Computed values

[HSE06] InNbO4 in P2/c, Al substituting for In, 25% Al: unit-cell edge length a = 4.743 Å, unit-cell parameter b = 5.722 Å, unit-cell parameter c = 5.080 Å, ⟨d⟩ from the doped site to its 6 NNs = 1.984 Å, relative change in mean atomic volume = -4.332 %
[r2SCAN] Y2Co2Zn in Immm: unit-cell edge length a = 4.101 Å, unit-cell parameter b = 5.404 Å, unit-cell parameter c = 8.152 Å
[HSE06] Sn2Si5 in C2/m: unit-cell edge length a = 17.70 Å, unit-cell parameter b = 4.067 Å, unit-cell parameter c = 9.977 Å, calculated density = 3.766 g/cm³, mean nearest-neighbour distance = 2.411 Å, interaxial angle β in the conventional cell = 111.9 degrees
[r2SCAN] Fe2NbTaB2 in Amm2: unit-cell edge length a = 3.071 Å, unit-cell parameter b = 3.224 Å, unit-cell parameter c = 13.94 Å
[r2SCAN] In3BN4 in P-43m: unit-cell edge length a = 4.641 Å
[r2SCAN] Al3CuAs2Se2 in P-4m2, Sn-for-Al substitution (next to 2 As and 2 Se), 1 in 12: unit-cell edge length a = 4.008 Å, unit-cell parameter c = 11.31 Å, ⟨d⟩ from the doped site to its 4 NNs = 2.691 Å, relative change in mean atomic volume = 2.197 %
[r2SCAN] Mg7Au in Fm-3m: unit-cell edge length a = 8.716 Å
[r2SCAN] Nb5Te4 in I4/m, Ga substituting for Nb (12-fold site), 1 in 25: unit-cell edge length a = 10.41 Å, unit-cell parameter c = 3.980 Å, relative change in mean atomic volume = 8.034 %
[r2SCAN] WTiSi in Pnma: unit-cell edge length a = 6.709 Å, unit-cell parameter b = 3.365 Å, unit-cell parameter c = 8.059 Å
[HSE06] RbBeCl3 in C2/m: unit-cell edge length a = 11.36 Å, unit-cell parameter b = 8.879 Å, unit-cell parameter c = 5.469 Å
[r2SCAN] AgBaTeF in P4/nmm, Zn-for-Ag substitution, 1 in 8: unit-cell edge length a = 4.564 Å, unit-cell parameter c = 9.676 Å, ⟨d⟩ from the doped site to its 8 NNs = 3.095 Å, relative change in mean atomic volume = 0.505 %
[HSE06] La2MnNiO6 in P21/c: unit-cell edge length a = 5.484 Å, unit-cell parameter b = 5.466 Å, unit-cell parameter c = 9.459 Å, calculated density = 6.990 g/cm³, mean nearest-neighbour distance = 2.011 Å, interaxial angle β in the conventional cell = 125.2 degrees; vs measured: a = 5.464, b = 5.512 Å (powder X-ray diffraction, on the paper's own axes)
[PBEsol] CuAu-I-type MnPt, Si-for-Pt substitution, 1 in 16 (remark: doubtful: the run may have ended in a false, metastable or unconverged electronic or spin state): unit-cell edge length a = 2.707 Å, unit-cell parameter c = 3.756 Å, ⟨d⟩ from the doped site to its 12 NNs = 2.668 Å, relative change in mean atomic volume = -0.936 %
[PBEsol] La4GeBiTe2 in P2/m, Gd substituting for La (next to 1 Bi, 2 Ge and 3 Te), 1 in 16: unit-cell edge length a = 7.799 Å, unit-cell parameter b = 4.502 Å, unit-cell parameter c = 7.844 Å, ⟨d⟩ from the doped site to its 6 NNs = 3.138 Å, relative change in mean atomic volume = -0.699 %
[HSE06] thortveitite-type calcium pyroarsenate: unit-cell edge length a = 7.056 Å, unit-cell parameter b = 9.357 Å, unit-cell parameter c = 4.930 Å
[r2SCAN] SrTa2V2O11 in Cm, Nb substituting for Ta (site 2 of 2), 1 in 4: unit-cell edge length a = 9.528 Å, unit-cell parameter b = 5.549 Å, unit-cell parameter c = 9.512 Å, ⟨d⟩ from the doped site to its 6 NNs = 1.981 Å, relative change in mean atomic volume = 0.004 %